Calculated properties

Crystal	Symmetry	System	Functional	Result	experiment
NiO	R-3m	V substituting for Ni, 1 in 26	r2SCAN meta-GGA	theoretical widest gap near the Fermi level 2.137 eV; theoretical gap between filled and empty levels 0.216 eV	undoped NiO (R-3m): band gap = 4.0 eV (powder, O K-edge x-ray emission and absorption)
Ga2Se3	C2/m	atomically thin sheet, layer count 1	TASK	electron affinity 3.26 eV	-
La2NiAl4Ge2	I4/mmm	(100) slab, thickness t = 6.3 Å	HSE06 hybrid DFT	density of states within about 0.2 eV of the Fermi level 0.316 states/eV per atom	-
Pb3Hf2TiO9	P3m1	-	LDA+U	theoretical widest gap near the Fermi level 2.830 eV; theoretical gap between filled and empty levels 2.830 eV	-